formula; symmetry; system; method; result; experiment
Be4SiN4; Pmm2; -; r2SCAN; magnetization M 0.00 μB/atom; -
olivine-type Al2MgS4; -; -; r2SCANh; theoretical energy gap 4.15 eV; optical gap = 4.33 eV (at 13 K, by optical absorption, on a single crystal)
GeSeS; P2_1/c; -; r2SCAN+rVV10; enthalpy of formation -0.34 eV per atom; -
TiMnO3F; Cc; -; r2SCAN+U; "G-modulus 80 GPa; modulus of elasticity 210 GPa"; -
SrSeS2; P-42_1m; (1 0 0)-oriented surface; r2SCAN+rVV10; valence band maximum below the vacuum level 5.72 eV; -
TaSe; P-3m1; -; r2SCAN+rVV10; enthalpy of formation -0.50 eV per atom; -
AgCs; Pm-3m; (1 1 0)-oriented surface; r2SCAN; E_surf 0.16 J/m^2; -
GaMn2Zn2BiTe4; Imm2; -; r2SCAN+rVV10; "G-modulus 18 GPa; modulus of elasticity 49 GPa"; -